Simulation summary

DFT (PBEsol) run on CaGe2O5 (P-1) finished: volume = 11.4 Å^3/atom [experimental value: volume 11.35 Å³/atom (diffraction)]
MACE-MPA-0 (machine-learned potential) run on ordered Zr0.25Ti0.75O2 (C222) finished: volume = 12.6 Å^3/atom
SevenNet-0 (machine-learned potential) run on rubidium bismuth aluminum oxide Rb2Bi2Al2O7 (P-3m1) finished: volume = 19.7 Å^3/atom
EAM (force field) run on TaW intermetallic (P2/m) finished: volume = 16.8 Å^3/atom
SevenNet-l3i5 (machine-learned potential) run on barium zirconium oxide BaZrO3 (Imma) finished: volume = 15.4 Å^3/atom [experimental value: BaZrO3 (Pm-3m): volume 14.73 Å³/atom (diffraction)]
PET-OMat-S (machine-learned potential) run on gallium aluminum phosphide Ga2AlP3 (Imm2) finished: volume = 20.9 Å^3/atom
PET-OMAD-S (machine-learned potential) run on wurtzite GaN (P63mc) finished: volume = 11.4 Å^3/atom [experimental value: volume 11.52 Å³/atom (diffraction)]
DFT (PBEsol) run on lanthanum nickel germanide LaNi2Ge2 (I4/mmm) finished: volume = 16.9 Å^3/atom
PET-OMat-S (machine-learned potential) run on yttrium scandium indium nitride Y2ScInN4 (C2/m) finished: volume = 13.5 Å^3/atom
DFT (PBE) run on ordered InSe0.5S0.5 (Pmn2_1) finished: volume = 27.6 Å^3/atom
SevenNet-l3i5+D3(BJ) (machine-learned potential) run on calcium tin oxide CaSnO3 (I4/mcm) finished: volume = 12.8 Å^3/atom [experimental value: CaSnO3 (Pm-3m): volume 10.97 Å³/atom (diffraction)]
DFT (PBEsol) run on thortveitite-type Mg2As2O7 finished: volume = 11.9 Å^3/atom [experimental value: volume 11.77 Å³/atom (diffraction)]
DFT (PBE) run on GaAl5As2P4 (Cm) finished: volume = 17.2 Å^3/atom
DFT (PBE) run on ordered Hf0.5Ti0.5Si2 (F222) finished: volume = 15.3 Å^3/atom
DFT (PBEsol) run on scandium gallium yttrium nitride ScGaY2N4 (Pm) finished: volume = 14.9 Å^3/atom
DFT (PBEsol) run on ZrHfTiGeO8 (Pm) finished: volume = 18.3 Å^3/atom